Task: estimate the r2SCAN shifted to the HSE06 gap result for tetragonal CuF₅Rb₂ in P4/mmm, tetragonal.
Answer: direct optical absorption onset E_onset at 1 μm⁻¹ 4.24 eV, computed energy difference ΔE (absorption onset minus band gap) 0.65 eV, direct optical absorption onset E_onset at 10 μm⁻¹ 4.27 eV, coefficient of direct absorption for 589 nm light 0.00 per μm and ideal PCE at 0.5 μm absorber thickness (direct transitions only) 0.0 %

When SrTi0.8Zr0.2O3 (alloy, Pm-3m) is measured, the band gap is 3.19 eV (nanostructure, UV-visible absorption onset).
Task: estimate the DFT (r2SCAN) result for tetragonal O₁₅Sr₅Ti₄Zr in P4/mmm, tetragonal.
Answer: Eg (r2SCAN, no SOC) 2.23 eV

Q: What does DFT (r2SCAN) give for cubic CdCu₄Yb in F-43m, cubic?
A: The modulus of rigidity is 40.6 GPa, the Young's modulus is 108 GPa, the Poisson ratio is 0.33, the mass density is 9.89 g cm⁻³, the bulk modulus B is 105 GPa and the Ranganathan–Ostoja-Starzewski anisotropy index is 0.10.

Task: estimate the DFT (r2SCAN) result for tetragonal Ir₃Mg₂NiSi₄ in P-4m2, tetragonal.
Answer: abs. cross section per particle volume (small sphere in water, 400–700 nm) 19 μm²/μm³ and abs. cross section per particle volume (small sphere in water, 700–1350 nm) 5.0 μm²/μm³

Task: estimate the r2SCAN+rVV10 result for triclinic C₂H₈Br₃CuNO in P-1, triclinic.
Answer: valence-band hole effective mass at an angle of 15° to c 8.3 m_0 and hole effective mass at 4° from the a axis 38 m_0

Task: estimate the DFT (r2SCAN) result for trigonal CaNi₂P₂Sc in P-3m1, trigonal.
Answer: CIE L* 71, color coordinate a* -6, b* (CIELAB color) 4 and C* value in CIELAB color space 7

Task: estimate the DFT (r2SCAN) result for orthorhombic B₂FeW in Amm2, orthorhombic.
Answer: unscreened free-carrier plasma energy ħω_p 4.81 eV, smallest principal Drude plasma energy ħω_p 4.36 eV, solar absorptance αs (opaque) 42 %, luminous transmittance of a 10 nm thick film 21 %, width of the hyperbolic region 0.00 eV and average imaginary part of the interband relative permittivity (800–2500 nm) 33

Q: What does r2SCAN+rVV10 give for Rb2InPuCl6 in P21/c?
A: The formation energy from the elements is -2.1 eV/atom.